Calculated properties

Task: estimate the DFT-r2SCAN result for NiCo<sub>6</sub>Fe<sub>2</sub>Y<sub>3</sub> (R-3m, rhombohedral).
Answer: rigidity modulus 42.6 GPa, Young modulus 115 GPa, transverse contraction ratio 0.34, theoretical density 7.37 g/cm³, bulk modulus (K) 122 GPa and universal anisotropy factor A<sub>U</sub> 1.2

Task: estimate the r²SCAN+U result for V<sub>3</sub>Sc<sub>2</sub>O<sub>8</sub> (P-1, triclinic).
Answer: stiffness coefficient c<sub>24</sub> -4.0 GPa, stiffness coefficient c<sub>25</sub> 18.5 GPa, stiffness coefficient c<sub>26</sub> 3.6 GPa, stiffness coefficient c<sub>34</sub> -7.3 GPa, stiffness coefficient c<sub>35</sub> -6.0 GPa and stiffness coefficient c<sub>36</sub> 1.1 GPa

Q: What does DFT-r2SCAN give for ScZr2Ag (Cm)?
A: The intensity reflection coefficient at 450 nm is 57 %, the intensity reflection coefficient at 550 nm is 59 %, the intensity reflection coefficient at 633 nm is 60 % and the intensity reflection coefficient at 650 nm is 60 %.

Task: estimate the r²SCAN+rVV10 result for titanium disulfide (TiS<sub>2</sub>) (R-3m, rhombohedral).
Answer: CBM effective mass 0.62 m_e
In the lab, TiS2 (C6 (CdI2 type), P-3m1) shows an electron mass of 1.5 m_e (9e+20 carriers per cm³, 298 K, n-type, slightly Ti-rich).

Q: What does DFT-r2SCAN give for Sc<sub>2</sub>NTe (R-3m, rhombohedral)?
A: The bare Drude plasma energy is 3.41 eV, the minimum unscreened ħω_p over polarizations is 1.16 eV, the first (lowest) plasmon energy is 17.40 eV, the α<sub>s</sub> (opaque sample) is 59 %, the daylight transmission at 10 nm thickness is 39 % and the hyperbolic bandwidth is 0.37 eV.

Q: What does DFT-r2SCAN give for InPd<sub>4</sub>Ba<sub>4</sub> (P4<sub>2</sub>/n, tetragonal)?
A: The number of 5p electrons per indium atom in filled states is 2.4 and the normalized first moment of the occupied In 5p projected density of states about E<sub>F</sub> is -2.15 eV.

Task: estimate the DFT-r2SCAN result for Ca2Ag9Sn (R-3m).
Answer: real part of the dielectric function at 633 nm -14 and ε<sub>2</sub> at 633 nm 15

Task: estimate the DFT-r2SCAN result for Ir<sub>5</sub>Rh<sub>3</sub> (Pmm2, orthorhombic).
Answer: B<sub>0</sub> 342 GPa

Task: estimate the DFT-r2SCAN result for Bi<sub>2</sub>Pt<sub>7</sub>PdAs<sub>2</sub> (I4/mmm, tetragonal).
Answer: ⟨q<sub>Bader</sub>⟩(Pd) 0.19 e, ⟨q<sub>Bader</sub>⟩(Pt) -0.35 e, ⟨q<sub>Bader</sub>⟩(Bi) 0.69 e and ⟨q<sub>Bader</sub>⟩(As) 0.42 e

Task: estimate the DFT-r2SCAN result for Ga<sub>4</sub>In<sub>2</sub>Ag<sub>5</sub> (C2/m, monoclinic).
Answer: hyperbolic bandwidth 0.00 eV and interband ε<sub>2</sub> averaged over 800–2500 nm 69

Task: estimate the DFT-r2SCAN result for SnNiSr (P4/nmm, tetragonal).
Answer: number of 3d electrons per nickel atom in filled states 9.0, normalized first moment of the occupied Ni 3d projected density of states about E<sub>F</sub> -1.59 eV, number of 5s electrons per tin atom in filled states 1.6, normalized first moment of the occupied Sn 5s projected density of states about E<sub>F</sub> -7.58 eV, number of 5p electrons per tin atom in filled states 3.6 and normalized first moment of the occupied Sn 5p projected density of states about E<sub>F</sub> -2.39 eV

Q: What does DFT-r2SCAN give for Ag<sub>6</sub>Se<sub>2</sub>S (C2/c, monoclinic)?
A: The ⟨q<sub>Bader</sub>⟩(Ag) is 0.28 e, the ⟨q<sub>Bader</sub>⟩(Se) is -0.49 e and the ⟨q<sub>Bader</sub>⟩(S) is -0.67 e.

Q: What does r²SCAN+rVV10 shifted to the HSE06 gap give for Ga<sub>2</sub>InAgBr<sub>8</sub> (P-3, trigonal)?
A: The direct-transition absorption onset at α = 1 × 10⁴ cm⁻¹ is 4.30 eV, the theoretical absorption onset relative to the band gap is 0.51 eV, the direct-transition absorption onset at α = 10 × 10⁴ cm⁻¹ is 4.64 eV, the α at 589 nm (direct transitions only) is 0.00 per μm and the η<sub>max</sub> of an ideal 0.5 μm thick solar cell (direct transitions only) is 0.0 %.

Q: What does DFT-r2SCAN give for Ga<sub>6</sub>Zr<sub>5</sub> (Cmmm, orthorhombic)?
A: The intensity reflection coefficient at 450 nm is 43 %, the intensity reflection coefficient at 550 nm is 44 %, the intensity reflection coefficient at 633 nm is 48 % and the intensity reflection coefficient at 650 nm is 49 %.

Task: estimate the DFT-HSE06 result for Ac<sub>2</sub>HoK<sub>3</sub>Se<sub>6</sub> (C2/m, monoclinic) (remark: 4f levels left out).
Answer: theoretical band gap 3.12 eV

Task: estimate the DFT-r2SCAN result for Pt<sub>3</sub>Co<sub>4</sub> (I4/mmm, tetragonal).
Answer: formation energy per atom -0.06 eV/atom

Q: What does DFT-r2SCAN give for Pt<sub>4</sub>Zr<sub>3</sub>Sb<sub>4</sub> (I-42m, tetragonal)?
A: The m* of holes parallel to the (001) plane is 0.38 m_e and the m*<sub>h</sub>,∥c is 8.4 m_e.

Q: What does DFT-r2SCAN give for thio-LISICON Li<sub>4</sub>GeS<sub>4</sub>?
A: The volume is 18.7 Å3/atom.
In the lab, it shows a volume of 18.59 Å³/atom (diffraction).

Task: estimate the r²SCAN+rVV10 result for RbKNbBr6 (P-31c).
Answer: electron effective mass for density of states calculations 4.1 m_e, effective density of states for electrons at room temperature 2e+20 per cm³, energy separation to the next conduction band of the same spin 0.00 eV, ΔE from CBM to opposite-spin CBM 0.46 eV, hole effective mass m<sub>h</sub>* 6.5 m_e and hole density-of-states effective mass 3.9 m_e

Task: estimate the r²SCAN+rVV10 result for BiBa<sub>5</sub>I<sub>5</sub> (C2/m, monoclinic).
Answer: resistivity–mean free path product along the worst axis 64.6 ×10⁻¹⁶ Ω m²

Task: estimate the r²SCAN+U+rVV10 result for ScCoKCl<sub>6</sub> (C2, monoclinic).
Answer: zz component of the K electric-field-gradient tensor in its principal axis system -0.89 ×10²¹ V/m², EFG asymmetry parameter η at the K site 0.02, K NQCC (absolute value) 1.30 MHz, frequency of the uppermost K NQR line 0.650 MHz, zz component of the Co electric-field-gradient tensor in its principal axis system 8.21 ×10²¹ V/m² and EFG asymmetry parameter η at the Co site 0.16

Q: What does DFT-HSE06 give for Na2PbVBr6 (R3)?
A: The largest sphere-integrated V moment magnitude is 2.61 μB.

Q: What does DFT-r2SCAN give for Hf<sub>2</sub>ON<sub>2</sub> (P1, triclinic)?
A: The electron effective mass at 12° from [111] is 0.62 m_e, the electron effective mass at 6° from [01−1] is 0.64 m_e and the electron m* at 9° relative to the a axis is 0.68 m_e.

Task: estimate the DFT-r2SCAN result for Ti<sub>4</sub>C<sub>2</sub>AsS (P-6m2, hexagonal).
Answer: volume 12.9 Å3/atom

Task: estimate the r²SCAN+U result for Mo<sub>2</sub>O<sub>8</sub>P (P2<sub>1</sub>2<sub>1</sub>2<sub>1</sub>, orthorhombic).
Answer: DOS at E<sub>F</sub> 0.068 per eV per atom

Q: What does DFT-r2SCAN give for VHfCAs (P6<sub>3</sub>mc, hexagonal)?
A: The rigidity modulus is 129 GPa, the Young modulus is 316 GPa, the transverse contraction ratio is 0.23, the theoretical density is 9.58 g/cm³, the bulk modulus (K) is 191 GPa and the universal anisotropy factor A<sub>U</sub> is 0.26.

Q: What does DFT-r2SCAN give for C<sub>23</sub>H<sub>38</sub>N<sub>2</sub>O (C2, monoclinic)?
A: The E<sub>g</sub> (r2SCAN, no SOC) is 4.76 eV.

Task: estimate the DFT-r2SCAN result for Fe5Pt4 (I4/mmm).
Answer: DOS at E<sub>F</sub> 0.38 per eV per atom

Q: What does DFT-r2SCAN give for LuSeO<sub>3</sub>F (P2<sub>1</sub>/m, monoclinic)?
A: The formation energy per atom is -2.54 eV/atom.

Task: estimate the r²SCAN+rVV10 result for Cs2B12Cl12 (Fm-3).
Answer: ⟨q<sub>Bader</sub>⟩(Cs) 0.90 e, ⟨q<sub>Bader</sub>⟩(B) 0.57 e and ⟨q<sub>Bader</sub>⟩(Cl) -0.72 e

Task: estimate the DFT-r2SCAN result for CsY2Ag3S5 (Cmcm).
Answer: electron effective mass for density of states calculations 0.31 m_e, effective density of states for electrons at room temperature 4.3e+18 per cm³, E<sub>CB2</sub> − E<sub>CB1</sub> 0.38 eV, hole effective mass m<sub>h</sub>* 0.80 m_e, hole density-of-states effective mass 0.95 m_e and effective density of states in the valence band at room temperature 2.3e+19 per cm³

Task: estimate the r²SCAN+rVV10 shifted to the HSE06 gap result for Rb2TlPuCl6 (P21/c).
Answer: n(0) 1.66, ε<sub>∞</sub> 2.76, n at 589 nm 1.68, birefringence Δn at long wavelengths 0.009, birefringence at 589 nm 0.009 and constringence 46